First-principles data

formula & space group & method & formation energy from the elements [eV per atom] & lab value \\
\hline
ThTe$_2$ (thorium telluride) & Pnma, No. 62 & r2SCAN+rVV10 & -1.43 & - \\
intermetallic LiPt$_2$Cu & R3m, No. 160 & r2SCAN & -0.39 & - \\
intermetallic AuZn$_4$Ga$_4$ & I4/mmm, No. 139 & r2SCAN & 0.05 & - \\
cubic Laves phase YIr$_2$ & - & PBEsol & -0.79 & formation enthalpy -178.2 kJ/mol, or -0.6156 eV/atom (powder, direct synthesis calorimetry at 1473 K) \\
Na2HgSiTe4 & I-42m & r2SCAN+rVV10 & -0.52 & - \\
PbSn2Cl6 & Pnma & r2SCAN+rVV10 & -1.30 & - \\
Li$_2$TaNbO$_6$ (lithium tantalum niobium oxide) & R3, No. 146 & r2SCAN+rVV10 & -2.91 & - \\
Sn(TeO$_3$)$_2$ & Pc, No. 7 & r2SCAN & -1.30 & - \\